Formula	Symmetry	Case	Functional	Result	experiment
rhombohedral BiCa<sub>2</sub>O<sub>6</sub>Os	No. 148	-	HSE06	a 5.855 Å; ρ<sub>calc</sub> 6.940 g/cm^3; mean nearest-neighbour (NN) spacing 2.079 Å; minimum distance from O to its nearest neighbors 1.973 Å; largest O–ligand distance in the first coordination shell 1.973 Å	-
AuCu2Ag	P4/mmm	-	PBEsol	a 3.977 Å; unit-cell edge length c 3.569 Å; ρ<sub>calc</sub> 12.71 g/cm^3; mean nearest-neighbour (NN) spacing 2.672 Å	-
trigonal FeMn<sub>2</sub>Ni<sub>9</sub>	No. 164	-	r²SCAN	a 5.002 Å; unit-cell edge length c 6.124 Å; ρ<sub>calc</sub> 8.682 g/cm^3; mean nearest-neighbour (NN) spacing 2.488 Å	-
orthorhombic B<sub>4</sub>Mn<sub>3</sub>	No. 71	-	PBEsol	a 2.932 Å; unit cell dimension b 2.939 Å; unit-cell edge length c 12.63 Å; ρ<sub>calc</sub> 6.349 g/cm^3; mean nearest-neighbour (NN) spacing 1.908 Å; minimum distance from B to its nearest neighbors 1.705 Å	a = 2.96, b = 3.032, c = 12.86 Å (diffraction, on the paper's own axes), density = 5.9 g/cm³ (Ta3B4 type, directly measured, not X-ray, direct density measurement)
rhombohedral Cd<sub>5</sub>Se<sub>7</sub>Zn<sub>2</sub>	No. 160	-	HSE06	a 4.247 Å; unit-cell edge length c 73.33 Å; ρ<sub>calc</sub> 5.418 g/cm^3; mean nearest-neighbour (NN) spacing 2.574 Å; minimum distance from Se to its nearest neighbors 2.462 Å; largest Se–ligand distance in the first coordination shell 2.657 Å	-
tetragonal mercurous iodide (HgI)	No. 139	-1% biaxial strain parallel to (001)	HSE06+D3	a 4.997 Å; unit-cell edge length c 11.72 Å; ρ<sub>calc</sub> 7.436 g/cm^3; mean nearest-neighbour (NN) spacing 2.683 Å; minimum distance from Hg to its nearest neighbors 2.626 Å; largest Hg–ligand distance in the first coordination shell 2.740 Å	unstrained HgI (tetragonal, I4/mmm): a = 4.92, c = 11.61 Å, density = 7.7 g/cm³ (298 K)
Sn3P4	P-43m	at 2 GPa	r²SCAN	a 5.541 Å; ρ<sub>calc</sub> 4.685 g/cm^3; mean nearest-neighbour (NN) spacing 2.526 Å; average distance from the P site to its 3 nearest neighbors 2.526 Å	-
Ca6Cd2N	Fm-3m	+1% biaxial strain in the (111) plane	r²SCAN	a 10.15 Å; ρ<sub>calc</sub> 3.045 g/cm^3; mean nearest-neighbour (NN) spacing 2.667 Å; minimum distance from Ca to its nearest neighbors 2.408 Å; largest Ca–ligand distance in the first coordination shell 2.408 Å; relative change in the (111) interplanar spacing -0.509 %	-
monoclinic Cd<sub>2</sub>Hg<sub>2</sub>S<sub>2</sub>Se<sub>3</sub>Zn	No. 8	-1% biaxial strain parallel to (100)	HSE06	a 14.03 Å; unit cell dimension b 4.154 Å; unit-cell edge length c 10.25 Å; ρ<sub>calc</sub> 6.284 g/cm^3; mean nearest-neighbour (NN) spacing 2.515 Å; minimum distance from Hg to its nearest neighbors 2.557 Å	-
tetragonal Cd<sub>2</sub>Zr	No. 141	-	r²SCAN	a 4.372 Å; unit-cell edge length c 26.79 Å; ρ<sub>calc</sub> 8.197 g/cm^3; mean nearest-neighbour (NN) spacing 3.089 Å; minimum distance from Cd to its nearest neighbors 3.084 Å; largest Cd–ligand distance in the first coordination shell 3.151 Å	-
monoclinic Al<sub>4</sub>Ga<sub>2</sub>N<sub>3</sub>P<sub>3</sub>	No. 8	+1% biaxial strain parallel to (100)	HSE06	a 18.00 Å; unit cell dimension b 3.522 Å; unit-cell edge length c 5.752 Å; ρ<sub>calc</sub> 3.482 g/cm^3; mean nearest-neighbour (NN) spacing 2.032 Å; minimum distance from Al to its nearest neighbors 1.885 Å	-
monoclinic AsB<sub>3</sub>InP<sub>3</sub>	No. 8	-	r²SCAN	a 12.99 Å; unit cell dimension b 3.441 Å; unit-cell edge length c 6.138 Å; ρ<sub>calc</sub> 4.243 g/cm^3; mean nearest-neighbour (NN) spacing 2.070 Å; β (conventional cell) 116.0 °	-
tetragonal C<sub>2</sub>HgN<sub>2</sub>	No. 122	at p = 6 GPa	HSE06+D3	a 9.101 Å; unit-cell edge length c 7.824 Å; ρ<sub>calc</sub> 5.179 g/cm^3; mean nearest-neighbour (NN) spacing 1.328 Å; minimum distance from N to its nearest neighbors 1.153 Å; largest N–ligand distance in the first coordination shell 1.153 Å	C2HgN2 (I-42d) at ambient pressure: density = 4 g/cm³; C2HgN2 (I-42d) at ambient pressure: a = 9.643, c = 8.88 Å (diffraction)
tetragonal Mn<sub>2</sub>SiSnY	No. 107	+2% uniaxial deformation along [110]	PBEsol	a 3.977 Å; unit-cell edge length c 11.10 Å; ρ<sub>calc</sub> 6.540 g/cm^3; mean nearest-neighbour (NN) spacing 2.527 Å; minimum distance from Si to its nearest neighbors 2.340 Å; largest Si–ligand distance in the first coordination shell 2.340 Å	-
rhombohedral AuFe	No. 166	FM	PBEsol	a 2.760 Å; unit-cell edge length c 13.23 Å; ρ<sub>calc</sub> 14.44 g/cm^3; mean nearest-neighbour (NN) spacing 2.720 Å	-
hexagonal As<sub>3</sub>InTi<sub>4</sub>	No. 194	-	r²SCAN	a 3.595 Å; unit-cell edge length c 26.24 Å; ρ<sub>calc</sub> 6.006 g/cm^3; mean nearest-neighbour (NN) spacing 2.581 Å; minimum distance from In to its nearest neighbors 2.964 Å; largest In–ligand distance in the first coordination shell 2.964 Å	-